First-principles data

DFT (PBEsol) predicts that Ta$_{2}$Nb$_{4}$AsP$_{5}$ (Imm2, no. 44) (-0.75% biaxial strain in the (001) plane) has a longest distance from Nb to its first shell of neighbours of 2.591 Å and a strain normal to the (001) plane of 0.846 %.

DFT (PBEsol) gives delta3-MoN (-3% uniaxial strain along [0001]) (remark: doubtful: the average over energy may be far from the value at the Fermi level itself, and can even change the other way) a density of states within about 0.4 eV of the Fermi level of 0.377 states/eV per atom.

DFT (PBEsol) gives CsPt$_{2}$Se$_{3}$ (R$\bar{3}$m, no. 166) a computed band gap of 1.00 eV.

DFT (PBE) gives GaSnB$_{2}$ (R$\bar{3}$m, no. 166) (at 7.5 GPa) a lattice constant a of 3.358 Å, a lattice constant c of 15.88 Å, a density of 6.745 g/cm³, a mean distance to the nearest neighbour of 2.309 Å and a mean distance from the B site to its 6 nearest neighbours of 2.351 Å.

DFT (PBE) predicts that NaAuO$_{2}$ (P$\bar{3}$m1, no. 164) (remark: doubtful: it includes the strain energy of another functional's geometry) has a formation energy of -0.38 eV/atom.

In experiments on Ni3P (I-4), the volume is 10.98 Å³/atom (diffraction). PET-OMat-S (machine-learned potential) gives Ni3P (I-4) a volume of 10.9 Å³/atom.

DFT (PBEsol) gives a sheet of GeS$_{2}$ (+1.6% biaxial strain in its plane) an energy relative to the unstrained cell of 4.550 meV/atom and a mean in-plane stress, positive in tension of 1.131 N/m.

As measured, ZrSiS (tetragonal PbFCl-type, P4/nmm) at ambient pressure has a highest zone-centre phonon of 347 cm⁻¹ (single crystal, 300 K, Raman spectroscopy). DFT (PBEsol) gives ZrSiS (P4/nmm, no. 129) (at 6 GPa) (remark: without LO-TO splitting) a highest zone-center phonon of 391 cm-1.

DFT (PBE) predicts that Mg$_{4}$CuS$_{5}$ (I4/mmm, no. 139) has a volume of 17.5 Å³/atom.

SevenNet-l3i5 (machine-learned potential) gives HfCrN$_{2}$ (P4/mmm, no. 123) a volume of 10.6 Å³/atom.

rSCAN gives Ge$_{2}$SbAlTe$_{5}$ (P3m1, no. 156) (at 1 GPa) a computed band gap of 0.00 eV.

hybrid DFT (HSE06) predicts that a sheet of VOBr (+1.5% biaxial strain in its plane) (remark: doubtful: this k-mesh is coarse for a metal) has an ionization potential of 7.02 eV.

DFT (PBE) predicts that PbSiO$_{4}$ (P2$_{1}$, no. 4) (remark: doubtful) has a hole mass (harmonic mean over directions) of 6.438 m_e.

DFT (PBE) predicts that HfSiC2 (R3m) (+1.5% uniaxial strain along [1-100], other dimensions held) has a static dielectric constant of 16.7.

PET-OMat-S (machine-learned potential) predicts that Ni$_{3}$Cu$_{3}$Sn$_{2}$ (Amm2, no. 38) (-3% biaxial strain in the (001) plane) has a volume of 13.3 Å³/atom.

DFT (PBE) predicts that Co$_{3}$NiSi$_{2}$ (Amm2, no. 38) (on the lattice of Co3NiAl2) has a density of states within about 0.2 eV of the Fermi level of 0.986 states/eV per atom, a spin polarisation near the Fermi level of -51.77 % and a largest spin moment on one atom of 1.253 μB.

DFT (PBE) gives MgCuSn (F$\bar{4}$3m, no. 216) a formation energy of -0.18 eV/atom.

DFT (r2SCAN) predicts that RuCu$_{3}$ (P4/mmm, no. 123) has a density of states within about 0.2 eV of the Fermi level of 0.763 states/eV per atom and a mean Fermi velocity of 4.414 10⁵ m/s.

DFT (PBEsol) gives Al2CoCu (P4/mmm) (+1.6% uniaxial strain along [110]) a mean transverse strain of -0.510 %.

LDA (VWN) gives LaTe (Fm$\bar{3}$m, no. 225) (on the lattice of InTe) a density of states within about 0.2 eV of the Fermi level of 0.644 states/eV per atom and a mean Fermi velocity of 6.782 10⁵ m/s.

hybrid DFT (HSE06) gives ordered AlP$_{0.75}$As$_{0.25}$ (Amm2, no. 38) a computed band gap of 2.04 eV.

DFT (LDA) gives TlIn$_{2}$P$_{3}$ (I$\bar{4}$m2, no. 119) a formation energy of -0.09 eV/atom.

DFT (PBE) predicts that CuInSTe (I212121) (+2.4% shear strain between [100] and [010]) has an energy relative to the unstrained cell of 1.467 meV/atom and a shear stress of 0.749 GPa.

DFT (PBEsol) gives BeHgZn2Te4 (C2) (+2.4% biaxial strain in the (001) plane) an electron effective mass of 0.08 m_e.